Computed values

HSE predicts that SrCuBS4 (space group I4/mcm) has a calculated band gap of 0.96 eV.
HSE gives MgAs2 (space group I4122) a calculated band gap of 1.50 eV.
Experiment gives PdS2 (Pbca) a band gap of 0.7 eV. r²SCAN predicts that PdS2 (space group Pnnm) has a calculated band gap of 0.28 eV.
DD-RSH-CAM gives K6MgCl8 (space group I4/mmm) a calculated band gap of 8.47 eV.
HSE predicts that K6Mg3As4S16 (space group I-43d) has a calculated band gap of 3.14 eV.
Experimentally, CdSiP2 (I-42d) has a band gap of 2.2 eV. an optimally tuned hybrid with spin-orbit coupling predicts that CdSiP2 (space group I-42d) has a calculated band gap of 2.08 eV.
r²SCAN gives GdZr2Ni2RuSb3 (space group P3m1) a calculated band gap of 0.61 eV.
r²SCAN gives In2GeTe3 (space group Immm) a calculated band gap of 0.00 eV.